Computed values

hexagonal BiAg2Au in P-6m2 | DFT (PBEsol) | enthalpy of formation 0.16 eV atom⁻¹
trigonal Pt2VSe6 in P-3m1 | PBE+D3(BJ) | enthalpy of formation -0.44 eV atom⁻¹
tetragonal Zn4ZrSrSi4 in P4mm | SevenNet-l3i5 (machine-learned potential) (remark: doubtful: it relaxed to a cell whose proportions differ from the given one's by over 8%) | enthalpy of formation -0.19 eV atom⁻¹
trigonal Cu2SbI in P3m1 | PET-MAD-S 1.6 (machine-learned potential) (remark: doubtful: it includes the strain energy of another functional's geometry) | enthalpy of formation -0.02 eV atom⁻¹
monoclinic Sc3InO6 in Cm | DFT-LDA | enthalpy of formation -3.37 eV atom⁻¹
orthorhombic ordered SnS0.5Se0.5 in Pmn21 | DFT-LDA (remark: doubtful: it includes the strain energy of another functional's geometry) | enthalpy of formation -0.48 eV atom⁻¹
tetragonal GaAlCdTe4 in I-4 | r2SCAN meta-GGA | enthalpy of formation -0.52 eV atom⁻¹
monoclinic NbTaO5 in Pm | DFT (PBEsol) | enthalpy of formation -2.83 eV atom⁻¹
orthorhombic W7Ta in Cmmm | DFT (PBEsol) | enthalpy of formation -0.03 eV atom⁻¹
InSc2AlN4 in P3m1 | optB88-vdW | enthalpy of formation -1.36 eV atom⁻¹
WTaTe4, sheet | PET-MAD-S 1.6 (machine-learned potential) | enthalpy of formation -0.25 eV atom⁻¹
trigonal Pd3TeSe5 in P3m1 | MACE-MPA-0 (machine-learned potential) (remark: doubtful: it includes the strain energy of another functional's geometry) | enthalpy of formation -0.28 eV atom⁻¹
hexagonal InB2As3 in P-6m2 | optB88-vdW | enthalpy of formation 0.38 eV atom⁻¹
hexagonal NbBiC2 in P63mc | PBE+D3(BJ) | enthalpy of formation 0.84 eV atom⁻¹
rhombohedral CuAg3I4 in R-3m | r2SCAN meta-GGA (remark: doubtful: it includes the strain energy of another functional's geometry) | enthalpy of formation -0.30 eV atom⁻¹
alpha-PbO2-type GeO2 | SevenNet-l3i5 (machine-learned potential) | enthalpy of formation -1.57 eV atom⁻¹ [lab value: GeO2 (phase not stated): formation enthalpy = -131.7 kcal/mol (298 K)]
trigonal AlNbHfC in P-3m1 | DFT (PBEsol) | enthalpy of formation -0.66 eV atom⁻¹
rhombohedral Ga2Zn3O6 in R3m | DFT (PBEsol) | enthalpy of formation -1.67 eV atom⁻¹
Hg2GaAlO4 in P-3m1 | DFT (PBEsol) | enthalpy of formation -1.57 eV atom⁻¹
monoclinic ordered PdGe0.25Si0.75 in Pm | r2SCAN meta-GGA | enthalpy of formation -0.49 eV atom⁻¹
monoclinic CoTl2AgF6 in C2/m | PBE+U | enthalpy of formation -1.98 eV atom⁻¹
rhombohedral GaLaSe3 in R3c | DFT (PBE) | enthalpy of formation -1.16 eV atom⁻¹
rhombohedral TaNaO3 in R3c | BLYP (remark: doubtful: it includes the strain energy of another functional's geometry) | enthalpy of formation -2.81 eV atom⁻¹ [lab value: TaNaO3 (orthorhombic perovskite, Pnma): formation enthalpy = -1378 kJ/mol (powder, 298 K, oxide melt solution calorimetry with thermochemical cycle)]
rhombohedral ordered Zr0.75Hf0.25S2 in R-3m | r2SCAN meta-GGA (remark: doubtful: it includes the strain energy of another functional's geometry) | enthalpy of formation -1.49 eV atom⁻¹
rhombohedral In2GaLaO6 in R3 | MACE-MPA-0+D3(BJ) (machine-learned potential) | enthalpy of formation -2.31 eV atom⁻¹
tetragonal Sn4ZnPdY2 in P4/mmm | PET-OMat-S (machine-learned potential) | enthalpy of formation -0.55 eV atom⁻¹
monoclinic SnSi3CGe3 in Cm | DFT (PBE) | enthalpy of formation 0.18 eV atom⁻¹
TlNaI2 in P4/mmm | DFT (PBE) | enthalpy of formation -1.02 eV atom⁻¹
tetragonal Cu2CaO2 in I41/amd | DFT-LDA (remark: doubtful: it includes the strain energy of another functional's geometry) | enthalpy of formation -1.58 eV atom⁻¹
trigonal SnSi7C4Ge4 in P3m1 | PET-OMat-S (machine-learned potential) (remark: doubtful: it includes the strain energy of another functional's geometry) | enthalpy of formation 0.20 eV atom⁻¹
Ge2Sc4Se3Te5 in R3m | rev-vdW-DF2 | enthalpy of formation -1.00 eV atom⁻¹
trigonal ZnPb2SeTe2 in P3m1 | DFT-LDA | enthalpy of formation -0.30 eV atom⁻¹